Simulation summary

DFT (r2SCAN) predicts that SrLaScO4 (space group C2/m) has a formation enthalpy of -3.57 eV atom⁻¹.

DFT (PBE) predicts that the barium silver phosphide BaAgP (space group P6_3/mmc, no. 194) has a formation enthalpy of -0.77 eV atom⁻¹.

DFT (r2SCAN) predicts that alpha-RbN3 (space group I4/mcm) has a formation enthalpy of -0.18 eV atom⁻¹. As measured, it has a formation enthalpy of -0.29 kJ/mol.

r2SCAN+rVV10 predicts that the cesium cobalt oxide CsCoO2 (space group Cmcm, no. 63) has a formation enthalpy of -1.46 eV atom⁻¹.

DFT (r2SCAN) gives the manganese iron iridium silicide Mn2FeIrSi (space group P2_1, no. 4) a formation enthalpy of -0.40 eV atom⁻¹.

DFT (PBE) predicts that the La-Ir-Ga-Sn compound LaIr2GaSn (space group P4/nmm, no. 129) has a formation enthalpy of -0.65 eV atom⁻¹.

r2SCAN+rVV10 gives BaSn3S4 (space group Pm) a formation enthalpy of -1.00 eV atom⁻¹.

r2SCAN+U predicts that the magnesium iron oxide MgFeO2 (space group I4_1/amd, no. 141) has a formation enthalpy of -2.23 eV atom⁻¹.

DFT (r2SCAN) gives the magnesium iron arsenide MgFe2As2 (space group Pmma, no. 51) a formation enthalpy of -0.25 eV atom⁻¹.

r2SCAN+rVV10 gives the lithium copper tantalum telluride LiCu2TaTe4 (space group I-42m, no. 121) a formation enthalpy of -0.42 eV atom⁻¹.

DFT (r2SCAN) predicts that Cu3Hg(OH)6Cl2 (space group R-3m, no. 166) has a formation enthalpy of -0.87 eV atom⁻¹.

r2SCAN+U+rVV10 predicts that VO(OH)2 (space group C2/c, no. 15) has a formation enthalpy of -1.78 eV atom⁻¹.

DFT (PBE) predicts that the Sm-Pt-In compound SmPtIn (space group P-62m, no. 189) has a formation enthalpy of -0.97 eV atom⁻¹.

DFT (r2SCAN) predicts that the lithium lanthanum arsenide Li2LaAs (space group Cmcm, no. 63) has a formation enthalpy of -0.79 eV atom⁻¹.

DFT (r2SCAN) predicts that BaMg2MoO6 (space group P-1) has a formation enthalpy of -2.73 eV atom⁻¹.

DFT-LDA gives Bi2Ge2Te5 (space group P-3m1, no. 164) a formation enthalpy of -0.15 eV atom⁻¹. When it is measured, the formation enthalpy is -210 kJ/mol (powder, 298 K, EMF of concentration cells).